Simulation summary

When Au3Ag2 (P-3m1) (at the lattice parameters of Au3In2) is calculated with DFT-PBEsol, the DOS within ~0.2 eV of E_F is 0.289 states/eV per atom.
We ran DFT-PBE on BiRuO3 (P4mm) and found that its DOS within ~0.2 eV of E_F is 0.482 states/eV per atom.
We ran DFT (LDA) on ordered Hf0.5Ti0.5Si (P21/m) (+1% [010] uniaxial strain) and found that its DOS within ~0.2 eV of E_F is 0.261 states/eV per atom, its energy relative to the unstrained structure is 0.896 meV/atom and its axial stress under uniaxial loading (tensile positive) is 2.088 GPa.
We ran DFT-r2SCAN on AgAs2 (I4/mcm) and found that its DOS within ~0.2 eV of E_F is 0.357 states/eV per atom.
We ran DFT-PBE on tungsten diarsenide (WAs2) (C2/m) (biaxially strained by -2.4% in the (010) plane) and found that its DOS within ~0.2 eV of E_F is 0.416 states/eV per atom, its energy relative to the unstrained structure is 21.03 meV/atom and its average in-plane stress (σ_xx + σ_yy)/2 (tensile > 0) is -8.160 GPa.
We ran PBE+D3(BJ)+SOC on Pb3CGe2 (I-4m2) and found that its DOS within ~0.2 eV of E_F is 0.242 states/eV per atom.
When Fe2CoNi (P4/mmm) is calculated with DFT-PBEsol, the DOS within ~0.2 eV of E_F is 1.283 states/eV per atom, the spin polarization near the Fermi level is -30.14 % and the largest local magnetic moment (spin contribution) is 2.825 Bohr magnetons.
When PbVS3 (Pm-3m) is calculated with DFT-r2SCAN, the DOS within ~0.2 eV of E_F is 0.592 states/eV per atom.
We ran DFT (LDA) on copper iron selenide (CuFeSe2) (P3m1) ((0001)-plane biaxial strain: +1.5%, cell clamped out of plane) and found that its DOS within ~0.2 eV of E_F is 1.169 states/eV per atom, its mean Fermi velocity ⟨v_F⟩ is 1.762 10⁵ m/s, its spin polarization near the Fermi level is -41.15 % and its largest local magnetic moment (spin contribution) is 3.074 Bohr magnetons.
When Hg5Al3 (C2) is calculated with DFT-PBEsol (remark: doubtful), the DOS within ~0.2 eV of E_F is 0.328 states/eV per atom.
When palladium silicide (Pd2Si) (P-62m) is calculated with DFT-PBE, the DOS within ~0.2 eV of E_F is 0.236 states/eV per atom.
We ran DFT-PBEsol on a sheet of TiVPbS6 (on the lattice of TiVSnS6) and found that its DOS within ~0.2 eV of E_F is 0.348 states/eV per atom.
We ran AM05 on ordered Si0.5Sn0.5 (Pm-3m) (under 2 GPa pressure) and found that its DOS within ~0.2 eV of E_F is 0.519 states/eV per atom and its mean Fermi velocity ⟨v_F⟩ is 14.90 10⁵ m/s.
Experimentally, unstrained Sr2Fe2OS2F2 (I4/mmm) has an ordered moment of 3.3 μB (for Fe, 12 K, neutron powder diffraction). We ran revTPSS on Sr2Fe2OS2F2 (I4/mmm) (+1% [100] uniaxial strain) and found that its DOS within ~0.2 eV of E_F is 0.319 states/eV per atom, its spin polarization near the Fermi level is -56.30 % and its largest local magnetic moment (spin contribution) is 3.469 Bohr magnetons.
We ran SCAN on IrCoSi4 (R-3m) (under 1.5 GPa pressure) and found that its DOS within ~0.2 eV of E_F is 0.307 states/eV per atom.
When Co2CuAl (P4/mmm) is calculated with WC, the DOS within ~0.2 eV of E_F is 1.222 states/eV per atom, the mean Fermi velocity ⟨v_F⟩ is 1.923 10⁵ m/s, the spin polarization near the Fermi level is -72.78 % and the largest local magnetic moment (spin contribution) is 0.622 Bohr magnetons.
We ran DFT-PBE on LaPt2Si2 (P4/nmm) (sheared by +3.6% between the [001] and [110] axes) and found that its DOS within ~0.2 eV of E_F is 0.523 states/eV per atom, its energy relative to the unstrained structure is 5.198 meV/atom and its shear stress is 2.536 GPa.
We ran DFT (LDA) on MoReS3Te (P3m1) (biaxially strained by -0.5% in the (0001) plane) and found that its DOS within ~0.2 eV of E_F is 0.332 states/eV per atom.
We ran DFT-PBE on RuCo3GeSi3 (R3) and found that its DOS within ~0.2 eV of E_F is 0.565 states/eV per atom, its spin polarization near the Fermi level is -53.47 % and its largest local magnetic moment (spin contribution) is 0.310 Bohr magnetons.
When Fe3Co2Ni (P4/mmm) (biaxially strained by -3.6% in the (001) plane) is calculated with DFT-PBEsol, the DOS within ~0.2 eV of E_F is 1.033 states/eV per atom, the spin polarization near the Fermi level is -74.35 %, the largest local magnetic moment (spin contribution) is 2.690 Bohr magnetons and the energy relative to the unstrained structure is 4.560 meV/atom.
We ran DFT (LDA) on CdSnS3 (R3m) (+3% uniaxial strain along [1-100]) and found that its DOS within ~0.2 eV of E_F is 0.229 states/eV per atom, its energy relative to the unstrained structure is 3.715 meV/atom and its axial stress under uniaxial loading (tensile positive) is 2.060 GPa.
When ordered NiGe0.25Si0.75 (R3) (biaxially strained by -1% in the (0001) plane) is calculated with DFT-r2SCAN, the DOS within ~0.2 eV of E_F is 0.337 states/eV per atom.
We ran DFT-PBEsol on Ca2Pb3Sn3 (P-4m2) ((001)-plane biaxial strain: +1.5%, cell clamped out of plane) (remark: doubtful) and found that its DOS within ~0.2 eV of E_F is 0.446 states/eV per atom.
We ran r²SCAN+rVV10 on yttrium monochloride (YCl) (Pm-3m) and found that its DOS within ~0.2 eV of E_F is 0.330 states/eV per atom, its mean Fermi velocity ⟨v_F⟩ is 8.912 10⁵ m/s and its ΔE (vs. R-3m phase) is 513.6 meV/atom.